DFT results

crystal  space group  case  method  remark  result  measured
In2CS  R3m  -1% biaxial strain in the (0001) plane  DFT-PBEsol  -  cell volume per atom 20.3 Å3/atom  -
CdCl2  R-3m  +3% biaxial strain in the (0001) plane, other dimensions held  revPBE+D3(BJ)  -  conduction-band effective mass 0.39 m0  -
C54-TiSi2  -  -  DFT-PBE  -  a-axis length 4.806 Å; length of lattice vector b 8.267 Å; c-axis length 8.557 Å; calculated density 4.065 g/cm³; nearest-neighbor distance averaged over all atoms 2.541 Å; shortest Si–X distance (X in the first shell) 2.533 Å  a = 4.8, b = 8.27, c = 8.55 Å (quoted from Rosenkranz and Frommeyer, on the paper's own axes), density = 4.15 g/cm³ (orthorhombic, theoretical density)
Cs2LiLaCl6  P4/mmm  P4/mmm order with 33% unlike pairs  DFT-PBE  -  energy relative to the ordered Fm-3m structure 64.25 meV atom⁻¹  -
ordered Hf0.5Zr0.5N  P-6m2  -  DFT-PBE  -  cell volume per atom 11.9 Å3/atom  -
Ca2Ge  Fm-3m  +4.5% biaxial strain in the (001) plane, other dimensions held  DFT-PBE  doubtful  static dielectric constant 22.0  -
ScTiCo4  F-43m  -  WC  -  DOS near EF (about ±0.2 eV) 1.075 states/eV per atom  -
MgZn2O3  Cm  -1.6% biaxial strain in the (001) plane  DFT (LDA)  -  calculated energy gap 1.47 eV  MgZn2O3 (alloy, P63mc): band gap = 3.99 eV (film, optical transmission)
ordered Ge2.5Si0.5N4  R-3m  -  DFT-PBEsol  -  E_f -0.29 eV atom⁻¹  -
B2 YZn  Pm-3m  -  DFT-PBEsol  -  K0 67 GPa  bulk modulus = 64.2 GPa (single crystal, from single-crystal elastic constants)
Al2Se3  P61  at 2 GPa  HSE06@PBE  -  calculated minimum direct band gap 3.385 eV  Al2Se3 (wurtzite, P63mc) at ambient pressure: band gap = 3.1 eV (298 K)
GaPO4  I-4  +2.4% uniaxial strain along [110]  DFT (r2SCAN)  -  strain-induced change in total energy 0.635 meV atom⁻¹; uniaxial stress (+ tensile, − compressive) 0.880 GPa  -
Ca2SeSO2  R3m  -  DFT-PBEsol  -  calculated density 3.327 g/cm³; nearest-neighbor distance averaged over all atoms 1.976 Å; a-axis length 3.979 Å; c-axis length 24.37 Å; ⟨dNN⟩ (Ca site, 3-fold coordination) 2.345 Å  -
cubic CdS  F-43m  +0.75% biaxial strain in the (111) plane  DFT-PBEsol  -  a-axis length 5.849 Å; calculated density 4.797 g/cm³; nearest-neighbor distance averaged over all atoms 2.530 Å; shortest S–X distance (X in the first shell) 2.530 Å; distance from sulfur to the furthest atom in its first coordination sphere 2.534 Å; out-of-plane strain normal to (111) -0.681 %  unstrained CdS (cubic, F-43m): a = 5.832 Å (300 K); unstrained CdS (zincblende, F-43m): density = 4.87 g/cm³ (300 K)
AlNbSe2Te2  -  sheet  HSEsol  -  calculated energy gap 0.00 eV  -
ordered GaP0.5As0.5  P3m1  -  r2SCANh  -  calculated minimum direct band gap 1.623 eV  GaP0.5As0.5 (alloy, F-43m): smallest direct gap = 2.04 eV (polycrystal, 1e+17 carriers per cm³, 300 K, electroreflectance)
ScZr2C3  I4/mmm  +1.5% biaxial strain in the (110) plane  DFT (LDA)  -  cell volume per atom 12.6 Å3/atom  -
tongbaite (Cr3C2)  -  -  DFT-PBE  -  calculated energy gap 0.00 eV  band gap = 0 eV (metallic, no gap)
Ge3Si  P-3m1  -  GFN1-xTB (tight binding)  -  frequency of the lowest Γ-point optical mode (negative values denote imaginary frequencies) 46.87 cm⁻¹  -
VSSe  -  free-standing 2D crystal  HSE03  -  net spin moment 0.33 Bohr magnetons per atom  -
TaPBr  -  sheet  DFT-PBE  doubtful  WF 3.94 eV  -
hetaerolite (ZnMn2O4)  -  +1.2% uniaxial strain along [001]  DFT-PBEsol  not the ground state  largest atomic spin magnetic moment 3.616 μ_B; strain-induced change in total energy 0.463 meV atom⁻¹; uniaxial stress (+ tensile, − compressive) 1.337 GPa  -
TiTeO4  Cmmm  -  DFT-PBEsol  -  cell volume per atom 12.2 Å3/atom  -
Ti3Pt3GeSi2  P-62m  +1% biaxial strain in the (0001) plane  DFT (r2SCAN)  -  calculated energy gap 0.00 eV  -